Computed values

beryllium mercury telluride (BeHg3Te4) in P-43m by r2SCAN => lattice constant a 6.339 Å
ordered Si0.25Ge0.75 in I-42d by r2SCAN => lattice constant a 5.607 Å, lattice constant c 11.21 Å, density 4.634 g/cm³, mean distance to the nearest neighbour 2.415 Å, mean distance from Si to its 4 nearest neighbours 2.402 Å
LaY2In3 in P4/mmm by r2SCAN => lattice constant a 3.807 Å, lattice constant c 11.56 Å, density 6.554 g/cm³, mean distance to the nearest neighbour 3.279 Å, shortest distance between two atoms 3.245 Å
BaCu2Al3 in P6/mmm by r2SCAN => lattice constant a 5.670 Å, lattice constant c 4.133 Å
NbO in Pm-3m, Cl substituting for O, 1 in 12 by PBEsol => lattice constant a 4.248 Å, mean distance from the doped site to its 4 nearest neighbours 2.323 Å, change in volume per atom 4.053 %
MgLa2GeO6 in R-3, Bi substituting for Ge, 1 in 7 by r2SCAN => lattice constant a 5.582 Å, lattice constant c 13.43 Å, mean distance from the doped site to its 6 nearest neighbours 2.150 Å, change in volume per atom 2.994 %
ordered AgAlS0.5Te1.5 in C2, Br_S, 1 in every 4 substituted by r2SCAN => lattice constant a 13.34 Å, lattice constant b 6.270 Å, lattice constant c 6.232 Å, mean distance from the doped site to its 4 nearest neighbours 2.796 Å, change in volume per atom 2.615 %
intermetallic YAu8Al4 in C2/m by r2SCAN => lattice constant a 10.65 Å, lattice constant b 9.109 Å, lattice constant c 5.521 Å
CaCuO2 in P4/mmm by r2SCAN => lattice constant a 3.834 Å, lattice constant c 3.163 Å [expt.: a = 3.853, c = 3.177 Å (powder)]
B2CsO6Ta in Pmn21, Hf_Ta, 1 in every 4 substituted by r2SCAN => lattice constant a 7.578 Å, lattice constant b 4.014 Å, lattice constant c 9.849 Å, mean distance from the doped site to its 6 nearest neighbours 2.057 Å, change in volume per atom 2.405 %
ordered Mg0.625Zn0.375O in P3m1 by r2SCAN => lattice constant a 3.471 Å, lattice constant c 17.02 Å
thallium gallium fluoride (TlGaF6) in R-3, Al_Ga, 1 in every 4 substituted by r2SCAN => lattice constant a 5.094 Å, lattice constant c 14.06 Å, mean distance from the doped site to its 6 nearest neighbours 1.813 Å, change in volume per atom -1.145 %
Mo2P3 in P-6m2, As substituting for P (6-fold site), 1 in 21 by r2SCAN => lattice constant a 3.321 Å, lattice constant c 8.215 Å, mean distance from the doped site to its 6 nearest neighbours 2.521 Å, change in volume per atom 0.711 %
niobium molybdenum selenide (NbMo3Se8) in P-6m2, As_Se (site 2 of 4), 1 in every 24 substituted by r²SCAN+D3(BJ) => lattice constant a 3.346 Å, lattice constant c 25.66 Å, mean distance from the doped site to its 3 nearest neighbours 2.528 Å, change in volume per atom -0.508 %
Au2CaCuIn3Y2 in Cm, Li_Au, 1 in every 6 substituted by r2SCAN => lattice constant a 7.774 Å, lattice constant b 13.38 Å, lattice constant c 3.870 Å, mean distance from the doped site to its 9 nearest neighbours 3.043 Å, change in volume per atom 0.444 %
intermetallic Mg4IrRh3 in R-3m by r2SCAN => lattice constant a 4.371 Å, lattice constant c 21.41 Å, density 8.411 g/cm³, mean distance to the nearest neighbour 2.674 Å, shortest distance between two atoms 2.672 Å
calcium tin oxide (Ca6SnO8) in Fm-3m, Ga_Sn, 1 in every 4 substituted by r2SCAN => lattice constant a 9.526 Å, mean distance from the doped site to its 6 nearest neighbours 2.049 Å, change in volume per atom -0.709 %
ordered Ga0.125Al0.875P0.375As0.625 in Pm by PBEsol => lattice constant a 9.683 Å, lattice constant b 3.956 Å, lattice constant c 9.689 Å
tungsten titanium vanadium carbide (WTi2VC4) in R-3m, Fe_W, 1 in every 4 substituted by r2SCAN => lattice constant a 3.010 Å, lattice constant c 29.73 Å, mean distance from the doped site to its 6 nearest neighbours 2.120 Å, change in volume per atom -1.320 %
intermetallic YbMgSn in P31m, In_Sn (next to 3 Mg and 6 Yb), 1 in every 9 substituted by r2SCAN (remark: doubtful) => lattice constant a 7.603 Å, lattice constant c 4.647 Å, mean distance from the doped site to its 9 nearest neighbours 3.121 Å
platinum nickel silicide (Pt5Ni3Si8) in Pm, Ru_Ni (site 1 of 3), 1 in every 6 substituted by r2SCAN => lattice constant a 5.428 Å, lattice constant b 3.507 Å, lattice constant c 11.78 Å, mean distance from the doped site to its 10 nearest neighbours 2.587 Å, change in volume per atom 0.839 %
intermetallic Nb5Ir7 in Pmm2, Ta_Nb (site 2 of 3), doped with 10% tantalum by r2SCAN => lattice constant a 2.829 Å, lattice constant b 13.70 Å, lattice constant c 4.825 Å, mean distance from the doped site to its 12 nearest neighbours 2.821 Å, change in volume per atom 0.050 %
RhSi2 in C2/m, Pt substituting for Rh, 1 in 12 by PBEsol => lattice constant a 5.588 Å, lattice constant b 11.06 Å, lattice constant c 5.592 Å, mean distance from the doped site to its 9 nearest neighbours 2.542 Å, change in volume per atom 0.539 %
GeSe3Sr in C2/m by r2SCAN => lattice constant a 12.35 Å, lattice constant b 9.468 Å, lattice constant c 4.845 Å